r2SCAN meta-GGA predicts that Au2AsPO8 [C2] (ε_[010] = +3.6%, uniaxial) has a volume of 14.9 Å³ per atom.
r2SCAN meta-GGA gives CaGa2Se2Te2 [Cccm] a volume of 28.9 Å³ per atom.
PET-OMat-S (machine-learned potential) predicts that Ca2Ni3P4 [P-4m2] has a volume of 15.5 Å³ per atom.
SevenNet-0 (machine-learned potential) predicts that MgCu4P2 [P42/mnm] (-1.6% biaxial strain parallel to (001)) has a volume of 13.3 Å³ per atom.
rev-vdW-DF2 gives N [Immm] (at 6 GPa) a volume of 13.4 Å³ per atom.
DFT (PBEsol) predicts that MgPb4Te4Se [C2/m] has a volume of 30.8 Å³ per atom.
MS2 gives CrNi [P4/mmm] a volume of 10.6 Å³ per atom.
r2SCAN+D4 gives K2MgH3F [Immm] (at 3 GPa) a volume of 14.1 Å³ per atom.
r2SCAN+rVV10 gives OsGaAl [I4mm] a volume of 13.8 Å³ per atom.
revTPSS predicts that cubic CeO2 has a volume of 13.4 Å³ per atom. Experiment gives it a volume of 13.18 Å³/atom (298 K, diffraction).
HSE06+D3(BJ) gives NbS2 [R-3m] (at 1 GPa) a volume of 18.1 Å³ per atom.
AM05 predicts that AuIn2 [Fm-3m] has a volume of 23.7 Å³ per atom. When it is measured, the volume is 22.91 Å³/atom (diffraction).